Simulation summary

crystal & space group & case & functional & remark & result & measured \\
\hline
Ti3Nb2C2N3 & No. 44 & biaxial ε∥ = -1.5%, (001) plane & DFT-r2SCAN & - & longest distance from C to its first shell of neighbours 2.178 Å; strain normal to the (001) plane 1.126 % & - \\
TaNb3N4 & No. 25 & at a pressure of 1.5 GPa & DFT-PBE & - & mean electron effective mass 0.48 electron masses & - \\
GaAlSb2 & No. 160 & - & MACE-MPA-0 (machine-learned potential) & without LO-TO splitting & highest zone-center phonon frequency 281 cm⁻¹ & - \\
MgHg4SSe4 & No. 44 & - & PBE+D3(BJ) & doubtful: the cell isn't fully relaxed & volume 28.3 Å³ per atom & - \\
HfNi12Ga3 & No. 123 & biaxial ε∥ = +1%, (001) plane & DFT (LDA) & - & largest spin moment on one atom 0.000 μB; energy relative to the unstrained cell 1.314 meV/atom; mean in-plane stress, positive in tension 2.016 GPa & - \\
Ga4Se3S & No. 156 & - & vdW-DF & - & mean electron effective mass 0.14 electron masses & - \\
TiMoRh3Co3 & No. 115 & - & MACE-MPA-0 (machine-learned potential) & - & elastic constant C44 138.3 GPa; Poisson's ratio (Hill average) 0.286; longitudinal speed of sound in a polycrystal 6.266 km/s; transverse speed of sound in a polycrystal 3.428 km/s; elastic Debye temperature 481.4 K & - \\
CoAu2Ag & No. 12 & under uniaxial strain of -0.8% in the [100] direction & DFT-PBEsol & - & density of states within about 0.2 eV of the Fermi level 1.010 states/eV per atom; mean Fermi velocity 2.764 10⁵ m/s; spin polarisation near the Fermi level -70.71 %; largest spin moment on one atom 1.748 μB; energy relative to the unstrained cell 0.343 meV/atom; uniaxial stress, positive in tension -0.929 GPa & - \\
RuNb3O8 & No. 148 & - & vdW-DF2 & - & volume 11.4 Å³ per atom & - \\
W2MoS6 & - & ultrathin sheet, +1% in-plane biaxial strain & DFT-PBE & - & hole mass (harmonic mean over directions) 1.900 m_e; energy relative to the unstrained cell 3.185 meV/atom; mean in-plane stress, positive in tension 1.704 N/m & - \\
Hf3NbN4 & No. 10 & - & PET-MAD-S 1.6 (machine-learned potential) & - & volume 11.5 Å³ per atom & - \\
SnPtSe4 & No. 11 & - & DFT (LDA) & - & formation energy -0.37 eV per atom & - \\
3C-SiC & No. 216 & - & Tersoff (force field) & without LO-TO splitting & highest zone-center phonon frequency 974 cm⁻¹ & highest zone-centre phonon 797.5 cm⁻¹ (3C (zinc blende), 292 K, FTIR reflectance) \\
In3Al2As5 & No. 160 & biaxial ε∥ = +1%, (0001) plane & GFN1-xTB (tight binding) & - & volume 25.2 Å³ per atom & - \\
zinc-blende SiGe & F-43m & - & rev-vdW-DF2 & - & mean electron effective mass 0.27 electron masses & - \\
double perovskite Cs2AgSbCl6 & Fm-3m & -2% uniaxial strain along [001] & PET-OMAD-S (machine-learned potential) & - & energy relative to the unstrained cell 1.411 meV/atom; uniaxial stress, positive in tension -0.796 GPa & - \\
Hf3Si3N8 & No. 5 & - & DFT-PBEsol & doubtful & hole mass (harmonic mean over directions) 1.415 m_e & - \\
ZrSiC2 & P63mc & -1.2% biaxial strain in the (0001) plane & HSEsol & - & calculated smallest direct gap 1.483 eV & - \\
MnBi & No. 194 & - & DFT-PBEsol & without LO-TO splitting & highest zone-center phonon frequency 216 cm⁻¹ & - \\
MoZrTiN3 & No. 156 & - & DFT-PBEsol & - & formation energy -1.38 eV per atom & - \\
InGaZnO4 & R3m & +1.5% biaxial strain in the (0001) plane & HSE03 & - & calculated band gap 2.54 eV & unstrained InGaZnO4 (R-3m): band gap 3.27 eV (powder, optical gap) \\
Si2AsP & - & ultrathin sheet, -2% in-plane biaxial strain & AM05 & - & ionization potential 5.34 eV & - \\
SnGeTe2 & R3m & - & DFT-PBEsol & - & lattice constant a 4.295 Å; lattice constant c 43.02 Å; density 6.474 g/cm³; mean distance to the nearest neighbour 2.951 Å; shortest distance from Te to its first shell of neighbours 2.882 Å; longest distance from Te to its first shell of neighbours 3.255 Å & - \\
HgCdTe2 & No. 166 & - & PET-MAD-S 1.6 (machine-learned potential) & - & volume 28.4 Å³ per atom & - \\
Ge4SSe3 & Pm & -0.5% biaxial strain in the (001) plane & GW (G0W0 from PBE) & - & calculated smallest direct gap 1.223 eV & - \\
ScAl4GaN6 & No. 156 & - & PET-OMAD-S (machine-learned potential) & - & formation energy -1.35 eV per atom & - \\
In2GaAs3 & P3m1 & on the lattice of In2GaP3 & DFT-PBE & - & mean distance to the nearest neighbour 2.486 Å; mean distance from the As site to its 4 nearest neighbours 2.520 Å & - \\
rosiaite-type PbSb2O6 & - & biaxial ε∥ = +1.6%, (10-10) plane & PET-OMat-S (machine-learned potential) & - & volume 15.6 Å³ per atom & unstrained PbSb2O6 (P-31m): volume 14.49 Å³/atom (diffraction) \\
PbSnO2 & No. 28 & biaxial ε∥ = -1%, (001) plane & DFT (LDA) & - & mean electron effective mass 0.31 electron masses & - \\
WMo3S8 & No. 187 & biaxial ε∥ = +1%, (0001) plane & PET-OMat-S+D3(BJ) (machine-learned potential) & - & energy relative to the unstrained cell 2.867 meV/atom; mean in-plane stress, positive in tension 2.580 GPa & - \\
In3AlO6 & No. 146 & biaxial ε∥ = -2.4%, (0001) plane & DFT-PBEsol & - & calculated smallest direct gap 1.984 eV & - \\
PbFCl-type LaOI & P4/nmm & - & DFT-PBE & doubtful & lattice constant c 10.17 Å & a = 4.144, c = 9.126 Å (PbFCl type) \\